LDA run on β-Bi2Mo2O9 finished: high-frequency dielectric constant = 5.74
GGA-PBE run on EuPO4 (space group P21/c) finished: compression modulus = 93 GPa; vs measured: bulk modulus 127 GPa (polycrystal)
GGA-PBE run on Rb2AgVS4 (space group Fddd) finished: theoretical smallest direct gap = 1.47 eV
BLYP run on ReB4 (space group P63/mmc) finished: E_form = -0.11 eV per atom
PBE+D3 run on InGaO3 II finished: theoretical energy band gap = 1.46 eV; vs measured: InGaO3 (β-Ga2O3 type, C2/m): band gap 3.3 eV (approximate)
GGA-PBEsol run on kesterite Cu2ZnGeS4 (space group I-4) finished: E_form = -0.49 eV per atom
LAK run on A15 Ti3Ir (space group Pm-3n) finished: E_form = -0.62 eV per atom
HSE run on SnP2S6 (space group R3) finished: unit cell dimension a = 6.071 Å, lattice parameter c = 22.073 Å; vs measured: a = 5.999, c = 19.424 Å (layered rhombohedral R3, hexagonal setting)
LDA run on L12 ZrRh3 (space group Pm-3m) finished: unit cell dimension a = 3.876 Å; vs measured: a = 3.92 Å (diffraction)
PBE+D3 run on CaCuP2O7 (space group P21/c) finished: average volume per atom = 11.8 Å³ per atom; vs measured: volume 11.77 Å³/atom (diffraction)
PET-OMATPES (a learned potential that was trained on r2SCAN), at its own relaxed structure and not DFT's run on CsCl-type HfCo finished: E_form = -0.43 eV per atom; vs measured: formation enthalpy -95 kJ/mol (experimental value quoted from Guo and Kleppa)
vdW-DF3-opt2 run on NaAl11O17 (space group P63/mmc) finished: C33 = 257 GPa, C44 = 37.4 GPa, C66 = 99.3 GPa; vs measured: C33 245 GPa (beta alumina, single crystal, inelastic neutron scattering), C44 45 GPa (beta alumina, single crystal, optical interferometry), C66 108 GPa (beta alumina, single crystal, optical interferometry)
B3LYP run on LiCaAlF6 (LiCAF) finished: average volume per atom = 11.9 Å³ per atom; vs measured: volume 11.63 Å³/atom (diffraction)
r2SCAN+rVV10 run on GdVO4 (space group I41/amd) finished: unit cell dimension a = 7.186 Å, lattice parameter c = 6.330 Å; vs measured: a = 7.19, c = 6.33 Å (X-ray diffraction)
GGA-PBEsol run on spinel HgCr2S4 finished: magnetic moment = 0.85 μ_B/atom; vs measured: saturation moment per atom 0.8571 μB (2 K, SQUID magnetometry)
r²SCAN run on Heusler Co2FeSi finished: E_form = -0.42 eV per atom; vs measured: formation enthalpy -0.398 eV/atom (powder, 298 K, high-temperature direct synthesis calorimetry)
RPBE run on hardystonite (Ca2ZnSi2O7) finished: high-frequency dielectric constant = 2.99
vdW-DF-cx run on Cr3Si-type Nb3Al finished: magnetic moment = 0.00 μ_B/atom
vdW-DF3-opt2 run on orthorhombic Cr7C3 finished: average volume per atom = 9.2 Å³ per atom; vs measured: volume 9.63 Å³/atom (diffraction)
B3LYP run on K4Nb6O17 (space group Pna21) finished: theoretical smallest direct gap = 4.60 eV; vs measured: band gap 3.4 eV (layered structure)
GGA-PBEsol run on ZnTe (space group F-43m) finished: average volume per atom = 27.9 Å³ per atom; vs measured: volume 28.22 Å³/atom (diffraction)
r2SCAN+U run on rock-salt MnO (space group Fm-3m) (remark: with HSE06's ε∞) finished: highest Γ-point phonon frequency including LO-TO splitting = 543 cm^-1, LO phonon frequency at Γ = 543 cm^-1; vs measured: zone-centre LO phonon 552 cm⁻¹ (infrared reflectivity oscillator fit)
SCAN run on MgO finished: average volume per atom = 9.2 Å³ per atom; vs measured: volume 9.28 Å³/atom (77 K, diffraction)
r²SCAN run on full-Heusler Co2VGa finished: E_form = -0.32 eV per atom; vs measured: formation enthalpy -113 kJ/mol (at 298 K, by direct synthesis calorimetry)
r2SCAN+D4 run on KBaB5O9 (space group P21/c) finished: average volume per atom = 12.3 Å³ per atom; vs measured: volume 12.29 Å³/atom (296 K, diffraction)
MS2 run on olivine-type Tm2ZnS4 finished: E_form = -1.80 eV per atom
LC-ωPBE run on Tl3AsS4 fangite, cell and ions relaxed in r2SCAN+rVV10 finished: theoretical smallest direct gap = 6.65 eV; vs measured: band gap 1.8 eV
r²SCAN run on Pb4Ga4GeS12 (space group P-421c) finished: cohesive energy = 3.67 eV per atom
GGA-PBE run on orthorhombic NiSi (space group Pnma) finished: C33 = 230 GPa, C44 = 106 GPa, C66 = 126 GPa
r2SCAN+D4 run on Heusler Rh2MnGe (space group Fm-3m) finished: E_form = -0.59 eV per atom
GGA-PBE run on trirutile CoSb2O6 finished: E_form = -1.21 eV per atom
AM05 run on CrVO4-type InVO4 finished: compression modulus = 81 GPa; vs measured: bulk modulus 69 GPa (CrVO4-type)